First-principles data

Q: What does PET-OMat-S (machine-learned potential) give for NbWMoSi6 (Fmm2)?
A: The volume is 14.0 Å³/atom.

Q: What does vdW-DF give for ScInAl2O6 (Imm2)?
A: The volume is 10.3 Å³/atom.

Task: estimate the LDA result for MoTe2 (P21/m).
Answer: volume 24.8 Å³/atom
When MoTe2 (P63/mmc) is measured, the volume is 24.96 Å³/atom (diffraction).

Q: What does PBEsol give for theta-Al2O3?
A: The volume is 9.5 Å³/atom.
In experiments on it, the volume is 9.37 Å³/atom (diffraction).